Simulation summary

anatase (TiO₂), +3.38% shear strain between [001] and [100] by BLYP -> electron effective mass 0.62 m₀; vs measured: unstrained TiO2 (anatase, I41/amd): electron mass = 1 m_e (smallest effective mass, slightly oxygen-deficient)
La4Bi3Te (space group P2/c) by PET-OMAD-S (machine-learned potential) (remark: doubtful: it relaxed to a cell whose proportions differ from the given one's by over 8%) -> vt (polycrystal) 1.643 km s⁻¹, θD from the mean sound velocity 167.2 K
YRuPO (space group P4/nmm), +0.5% biaxial strain in the (001) plane by r2SCAN -> unit-cell edge length a 3.984 Å, c-axis length 7.889 Å, mass per unit volume 6.283 g cm⁻³, mean nearest-neighbour distance 2.282 Å, shortest bond length from Ru to its first coordination sphere 2.311 Å, maximum first-shell bond length around ruthenium 2.311 Å
LaPtAu₂ (space group C2/c) by MACE-MPA-0 (machine-learned potential) (remark: without LO-TO splitting) -> highest optical phonon frequency at Γ 148 1/cm
Mn₃CuAl₄ (space group Pmmm) by PBEsol -> cell volume per atom 12.4 Å3/atom
downeyite (SeO₂), -1.2% uniaxial strain along [100] by HSE06+D3(BJ) -> calculated energy gap 4.99 eV
FeCoIn (space group I4mm) by LDA (VWN) -> density of states N(E) averaged over approximately EF ± 0.2 eV 0.841 states/eV per atom, average Fermi velocity 3.178 10⁵ m/s, spin polarisation near the Fermi level -50.52 %, largest atomic spin magnetic moment 2.398 μ_B
Cs₂SeS₂ (space group Cmc2₁), -2% uniaxial strain along [001] by HSE06 -> calculated energy gap 2.23 eV
AgSbTe2 (space group R-3m) by PBEsol -> density of states N(E) averaged over approximately EF ± 0.2 eV 0.283 states/eV per atom, average Fermi velocity 7.006 10⁵ m/s, isotropic shear modulus μ (Hill approximation) 21.05 GPa, Hill-averaged Young's modulus 56.69 GPa, structural energy difference relative to the Amm2 form -72.36 meV per atom, νH 0.346
CuAlBr4 (space group I-4) by PBEsol -> low-frequency dielectric constant 5.0
Ba₂VInAl₂S₈ (space group P4̄2m), on the lattice of Sr2VInAl2S8 by B1WC -> calculated energy gap 2.18 eV
Sr₂AuO₂I (space group R3̄m) by PBEsol (remark: doubtful) -> hole effective mass mh* harmonically averaged over directions 5.980 m₀
C₆HI₂N₃O₆ (space group C2) by r2SCAN+D3(BJ) (remark: doubtful: it includes the strain energy of another functional's geometry) -> ΔEf -0.01 eV per atom
CaPdSn₂ (space group Cmcm), on the lattice of BaPdSn2 by rev-vdW-DF2 -> density of states N(E) averaged over approximately EF ± 0.2 eV 0.518 states/eV per atom
Cs₂SnBrCl₃I₂ (space group Cm) by HSE06 -> ΔE relative to the Fmm2 configuration 1.694 meV per atom
C₁₆H₆Cl₂N₄ (space group P2₁/c), at 2 GPa by HSE06+D3(BJ) -> calculated energy gap 2.07 eV
TiPdSi2 (space group P4/mmm) by WC -> density of states N(E) averaged over approximately EF ± 0.2 eV 0.472 states/eV per atom, average Fermi velocity 4.402 10⁵ m/s
YNiAl₃ (space group Pnma) by r2SCAN -> unit-cell edge length a 8.114 Å, b lattice parameter 4.026 Å, c-axis length 10.60 Å, mass per unit volume 4.383 g cm⁻³, mean nearest-neighbour distance 2.523 Å, shortest bond length from Y to its first coordination sphere 3.018 Å; vs measured: a = 8.153 Å (polycrystal, X-ray powder diffraction, on the paper's own axes)
BaCuSeF (space group P4/nmm) by PET-MAD-S 1.6 (machine-learned potential) -> ΔEf -2.28 eV per atom
MnPd₆In (space group I4mm) by r2SCAN -> magnetic moment per atom 0.63 μ_B/atom
ReSTe (space group P6₃mc) by r2SCAN+rVV10 -> ΔEf -0.08 eV per atom
MoRu₃Ni₂ (space group Amm2), +1% uniaxial strain along [100] by r2SCAN -> cell volume per atom 13.0 Å3/atom
La₃Pb₇ (space group Cmmm) by PET-OMat-S (machine-learned potential) (remark: without LO-TO splitting) -> highest optical phonon frequency at Γ 120 1/cm
Ti₄S₂Se₅Te (space group P3m1) by LDA -> density of states N(E) averaged over approximately EF ± 0.4 eV 0.413 states/eV per atom